Simulation summary

## monoclinic intermetallic Cu$_{2}$Pd$_{8}$Pt [C2/m, #12]
MACE-MPA-0 (machine-learned potential) results
Debye characteristic temperature from elastic data: 287.0 K

## orthorhombic titanium rhodium silicide TiRhSi [Pnma, #62]
PBEsol results
Debye characteristic temperature from elastic data: 514.3 K

## monoclinic intermetallic Zr$_{2}$Pt$_{2}$Ga [C2/c, #15]
PBEsol results
Debye characteristic temperature from elastic data: 264.3 K

## monoclinic lanthanum lutetium oxide LaLu$_{3}$O$_{6}$ [Cm, #8]
PBEsol results
Debye characteristic temperature from elastic data: 335.0 K

## monoclinic potassium rubidium gold bromide K$_{5}$RbAu$_{2}$Br$_{4}$ [C2, #5]
r2SCAN results
Debye characteristic temperature from elastic data: 141.5 K

## triclinic SnAgFrCl$_{5}$F [P1, #1]
HSE06 results
Debye characteristic temperature from elastic data: 104.4 K

## cubic intermetallic HfTiFeIr [F-43m, #216]
PBEsol results
Debye characteristic temperature from elastic data: 307.9 K

## trigonal intermetallic Pu$_{2}$TaRh$_{9}$ [P-3m1, #164]
PBEsol results
Debye characteristic temperature from elastic data: 350.9 K

## tetragonal intermetallic YbPd$_{2}$Pt [P4/mmm, #123]
r2SCAN results
remark: doubtful
Debye characteristic temperature from elastic data: 255.4 K

## MnP-type NiSi
PBEsol results
Debye characteristic temperature from elastic data: 546.6 K
observed: Debye temperature = 497 K (single crystal, calorimetric, T^3 term of the low-temperature specific heat)

## Na2CdSiSe4 [I-4]
PBEsol results
Debye characteristic temperature from elastic data: 144.8 K

## monoclinic Ta$_{4}$CN [C2/m, #12]
PBEsol results
Debye characteristic temperature from elastic data: 428.0 K

## orthorhombic magnesium telluride MgTe [Cmc2$_{1}$, #36]
LDA results
Debye characteristic temperature from elastic data: 185.3 K

## orthorhombic yttrium scandium oxide YScO$_{3}$ [Pmn2$_{1}$, #31]
PBEsol results
Debye characteristic temperature from elastic data: 516.3 K

## monoclinic Zn$_{2}$CaRb$_{2}$SeS$_{3}$ [Cm, #8]
r2SCAN results
Debye characteristic temperature from elastic data: 255.0 K

## orthorhombic Sr$_{2}$K$_{2}$STe$_{2}$ [Immm, #71]
r2SCAN results
Debye characteristic temperature from elastic data: 167.9 K

## trigonal MnTiHfBa$_{3}$O$_{9}$ [P3m1, #156]
PET-OMat-S (machine-learned potential) results
Debye characteristic temperature from elastic data: 528.1 K

## Mg3LuSc2N3O3 [C2/m]
HSE06 results
Debye characteristic temperature from elastic data: 754.9 K

## triclinic magnesium cadmium mercury selenide MgCdHg$_{2}$Se$_{4}$ [P-1, #2]
PET-OMat-S (machine-learned potential) results
remark: doubtful: it relaxed to a cell whose proportions differ from the given one's by over 8%
Debye characteristic temperature from elastic data: 116.2 K

## tetragonal intermetallic LaYMg$_{4}$Cd$_{2}$ [P4/mmm, #123]
r2SCAN results
Debye characteristic temperature from elastic data: 278.5 K

## Zn2GeTe4 [I-42m]
PBEsol results
Debye characteristic temperature from elastic data: 191.7 K

## trigonal calcium tin telluride Ca$_{2}$SnTe$_{3}$ [P-3m1, #164]
PBEsol results
Debye characteristic temperature from elastic data: 230.6 K

## triclinic chromium tungsten osmium sulfide Cr$_{3}$W$_{3}$Os$_{2}$S$_{8}$ [P1, #1]
MACE-MPA-0 (machine-learned potential) results
Debye characteristic temperature from elastic data: 298.1 K

## orthorhombic In$_{5}$PAs$_{2}$Sb$_{2}$ [Imm2, #44]
PBEsol results
Debye characteristic temperature from elastic data: 225.6 K

## triclinic SnGe$_{2}$C$_{3}$Si$_{2}$ [P1, #1]
r2SCAN results
Debye characteristic temperature from elastic data: 627.8 K

## orthorhombic B$_{5}$P$_{2}$AsSb$_{2}$ [Imm2, #44]
PET-OMAD-S+D3(BJ) (machine-learned potential) results
Debye characteristic temperature from elastic data: 592.8 K

## CrB4 [Immm]
HSE06 results
Debye characteristic temperature from elastic data: 1367 K

## Mg2CuAl [P4mm]
PBEsol results
Debye characteristic temperature from elastic data: 367.9 K

## tetragonal Sr$_{2}$PoS [P4/mmm, #123]
rev-vdW-DF2 results
Debye characteristic temperature from elastic data: 228.1 K

## orthorhombic intermetallic LaGa [Cmcm, #63]
PBEsol results
Debye characteristic temperature from elastic data: 255.2 K

## orthorhombic intermetallic Y$_{6}$Au$_{5}$Sn [Cmmm, #65]
PBEsol results
Debye characteristic temperature from elastic data: 203.0 K

## monoclinic intermetallic Mn$_{3}$Co$_{2}$ [C2/c, #15]
r2SCAN results
Debye characteristic temperature from elastic data: 629.4 K